TiTa2NbC4 in Pmm2 / HISS / average DOS within approximately ±0.2 eV of the Fermi level 0.260 states/eV per atom
Pt1 Rb2 Se2 in Immm, under biaxial strain of +2.4% in the (100) plane / r²SCAN / length of lattice vector a 3.768 Å / unit-cell parameter b 7.823 Å / lattice parameter c 10.42 Å / mass density 5.665 g/cc / avg. NN distance rNN 2.915 Å / smallest first-neighbour distance of platinum 2.498 Å
Mg3 Rh1 Sc2 in P4/mmm / HSE06 / ΔEf -0.44 eV per atom
Ir3 Ru3 W2 in Amm2 / optB86b-vdW / ΔEf -0.28 eV per atom
Cd1 F6 Si1 in R-3, under biaxial strain of -2% in the (10-10) plane / PBEsol / strain energy 2.124 meV atom⁻¹ / mean in-plane normal stress in the tension-positive convention -1.353 GPa
orthorhombic NiGe in Pnma, +2% uniaxial strain along [001] / r²SCAN / length of lattice vector a 5.269 Å / unit-cell parameter b 3.433 Å / lattice parameter c 5.923 Å / mass density 8.143 g/cc / avg. NN distance rNN 2.330 Å / smallest first-neighbour distance of nickel 2.330 Å [measured: NiGe (Pnma): a = 5.381, b = 3.428, c = 5.811 Å (on the paper's own axes)]
Si2 V1 in Fddd / PBEsol / mean atomic volume 12.4 A^3/atom [measured: Si2 V1 (P6422): volume 12.82 Å³/atom (diffraction)]
ordered Cs₀.₅Rb₀.₅S in Imm2 / LDA / CBM effective mass 0.64 m0
O3 Y2 in Pbcn, pressure: 5 GPa / r²SCAN (remark: without LO-TO splitting) / highest optical phonon frequency at Γ 596 cm^-1 [measured: O3 Y2 (Ia-3) at ambient pressure: highest zone-centre phonon 592 cm⁻¹ (powder, Raman)]
As1 C2 Ta3 in P6₃/mmc / PET-OMat-S (machine-learned potential) / frequency of the lowest Γ-point optical mode (negative values denote imaginary frequencies) 57.05 cm^-1
Ga1 Hf3 Rh6 Zn2 in Immm / HSE06 / mean atomic volume 15.2 A^3/atom
AgCrO2 in Cmcm / HSE06 / total magnetic moment per atom 0.00 μB per atom
Ag2 Cu1 Si1 Te4 in I-42m, +1% [001] uniaxial strain / r²SCAN / mean atomic volume 28.7 A^3/atom
Al1 C1 In1 Sc2 in P4/mmm / PBEsol / average DOS within approximately ±0.2 eV of the Fermi level 0.186 states/eV per atom / Hill shear modulus 84.99 GPa / Hill Young's modulus EH 203.1 GPa / C11 234.8 GPa / C12 21.38 GPa / C13 70.98 GPa
Mn1 Ni3 S4 in P-43m, ε_biax = -2.25% in the (110) plane, all other strains zero / r²SCAN / computed E_gap 0.00 eV
La2 O5 S2 Zr2 in I4/mmm, pressure: 6 GPa / r2SCANh+SOC / computed E_gap 3.12 eV